{"compound": "WO3", "space_group": "Pbcn", "experimental value": "WO3 (γ, monoclinic I): band gap = 2.6 eV (298 K)", "method": "HSE06", "computed band gap [eV]": 2.84}
{"compound": "Zr3Ni4Si3Ge", "space_group": "No. 44", "system": "biaxially strained by -3% in the (001) plane", "method": "v2-sregTM", "computed band gap [eV]": 0.00}
{"compound": "YFeB", "space_group": "P4/nmm", "system": "+2% biaxial strain in the (001) plane", "method": "r2SCAN+rVV10", "remark": "doubtful: it relaxed to a cell whose proportions differ from the given one's by over 8%", "net moment [μB per atom]": 0.53}
{"compound": "CuCNS", "space_group": "No. 186", "system": "uniaxially strained by -1.5% along [11-20]", "method": "PBEsol", "mean electron mass [electron masses]": 0.77}
{"compound": "La2FeIr4Ge3", "space_group": "P-4m2", "method": "PBEsol", "remark": "not the ground state; without LO-TO splitting", "top optical phonon [cm⁻¹]": 272}
{"compound": "K6Fe2O5", "space_group": "No. 8", "method": "r2SCAN", "largest spin moment on one atom [μB]": 3.450}
{"compound": "ZrOs2Sn", "space_group": "No. 225", "method": "PET-OMat-S (machine-learned potential)", "shear modulus (Hill average) [GPa]": 100.8, "Young's modulus (Hill average) [GPa]": 260.4, "elastic constant C11 [GPa]": 323.5, "elastic constant C12 [GPa]": 151.4, "elastic constant C44 [GPa]": 112.0, "Poisson's ratio (Hill average)": 0.292}
{"compound": "BaSrScFeO6", "space_group": "No. 216", "method": "SevenNet-0 (machine-learned potential)", "remark": "not the ground state", "elastic constant C11 [GPa]": 41.04, "elastic constant C12 [GPa]": 153.6, "elastic constant C44 [GPa]": 50.77}
{"compound": "Tl2NiCl5", "space_group": "I4mm", "method": "HISS", "largest spin moment on one atom [μB]": 1.022}
{"compound": "Rb2MgH4", "space_group": "I4/mmm", "system": "on the lattice of Cs2MgH4", "method": "PBEsol", "mean distance to the nearest neighbour [Å]": 2.297, "mean distance from the Rb site to its 9 nearest neighbours [Å]": 2.997}
{"compound": "tin monoselenide", "space_group": "No. 194", "method": "TM", "density of states within about 0.2 eV of the Fermi level [states/eV per atom]": 0.222, "mean Fermi velocity [10⁵ m/s]": 7.172, "energy relative to the I4/mmm structure [meV/atom]": 19.47}
{"compound": "MgIrAgIn", "space_group": "F-43m", "method": "AM05", "density of states within about 0.4 eV of the Fermi level [states/eV per atom]": 0.400}
{"compound": "carbon disulfide", "space_group": "No. 60", "system": "at a pressure of 1.5 GPa", "method": "HSE06+D3", "computed smallest direct gap [eV]": 3.659, "hole mass (harmonic mean over directions) [m_e]": 0.864}
{"compound": "V2PdAuNi8", "space_group": "No. 115", "method": "r2SCAN", "density of states within about 0.4 eV of the Fermi level [states/eV per atom]": 0.959}
{"compound": "Y2ScIrGa3Sn2", "space_group": "No. 38", "method": "PBEsol", "density of states within about 0.2 eV of the Fermi level [states/eV per atom]": 0.274}
{"compound": "Ba3In2O6", "space_group": "No. 139", "system": "uniaxially strained by -1.5% along [100]", "experimental value": "unstrained Ba3In2O6 (tetragonal, I4/mmm): band gap = 2.8 eV (powder)", "method": "HSE06", "computed band gap [eV]": 2.13}
{"compound": "CsAgAu2Se2", "space_group": "C2/m", "system": "C2/m order with 33% unlike pairs", "method": "SevenNet-l3i5 (machine-learned potential)", "energy of formation [eV per atom]": -0.49}
{"compound": "La2CoO4", "space_group": "No. 64", "system": "NM calculation", "method": "r2SCAN", "density of states within about 0.4 eV of the Fermi level [states/eV per atom]": 0.315}
{"compound": "V5RhGa2", "space_group": "No. 115", "method": "v2-sregTM", "density of states within about 0.2 eV of the Fermi level [states/eV per atom]": 0.635}
{"compound": "Li2HgGeS3Se", "space_group": "No. 1", "system": "P1 atomic arrangement with 67% mixed pairs", "method": "r2SCAN", "energy relative to the Cm order [meV/atom]": 3.832}
{"compound": "HfTaV2C4", "space_group": "No. 12", "method": "PBEsol", "volume [Å³ per atom]": 10.2}
{"compound": "Al2In4SbPAs4", "space_group": "No. 8", "method": "r2SCAN+rVV10", "volume [Å³ per atom]": 26.7}
{"compound": "MnIn2AlO6", "space_group": "No. 146", "method": "r2SCAN", "energy of formation [eV per atom]": -2.21}
{"compound": "Ti6O", "space_group": "No. 163", "system": "under biaxial strain of +3.6% in the (10-10) plane, other dimensions fixed", "method": "GFN1-xTB (tight binding)", "energy relative to the unstrained cell [meV/atom]": 45.60, "mean in-plane stress, positive in tension [GPa]": 11.14}
{"compound": "TlNiInF6", "space_group": "P312", "method": "r2SCAN", "energy of formation [eV per atom]": -2.43}
{"compound": "LiGe2", "space_group": "No. 166", "system": "uniaxially strained by +1% along [0001]", "method": "PBEsol", "volume [Å³ per atom]": 19.1}
{"compound": "Cu4AgAl5", "space_group": "No. 123", "system": "uniaxially strained by -1.2% along [110]", "method": "PBEsol", "remark": "doubtful: the k-mesh, or the interpolation on it, may be too coarse", "energy relative to the unstrained cell [meV/atom]": 1.004, "uniaxial stress, positive in tension [GPa]": -1.526}
{"compound": "V4NbCN4", "space_group": "No. 160", "method": "MACE-MPA-0 (machine-learned potential)", "lowest optical phonon at the zone centre (negative if imaginary) [cm⁻¹]": 17.75}
{"compound": "SrLi2Pd", "space_group": "Cmcm", "method": "PET-OMat-S (machine-learned potential)", "shear modulus (Hill average) [GPa]": 15.57, "Young's modulus (Hill average) [GPa]": 39.03, "Poisson's ratio (Hill average)": 0.254, "longitudinal speed of sound in a polycrystal [km/s]": 3.615, "transverse speed of sound in a polycrystal [km/s]": 2.077, "elastic Debye temperature [K]": 238.4}
{"compound": "Li7Nb12S24", "space_group": "No. 2", "method": "MACE-MPA-0 (machine-learned potential)", "lowest optical phonon at the zone centre (negative if imaginary) [cm⁻¹]": 32.40}
{"compound": "MnFeGe", "space_group": "No. 59", "method": "MACE-MPA-0 (machine-learned potential)", "bulk modulus [GPa]": 133}
{"compound": "NiAl4", "space_group": "No. 87", "system": "under biaxial strain of +2.4% in the (001) plane, other dimensions fixed", "method": "HSE06", "density of states within about 0.2 eV of the Fermi level [states/eV per atom]": 0.342, "energy relative to the unstrained cell [meV/atom]": 11.98, "mean in-plane stress, positive in tension [GPa]": 5.338}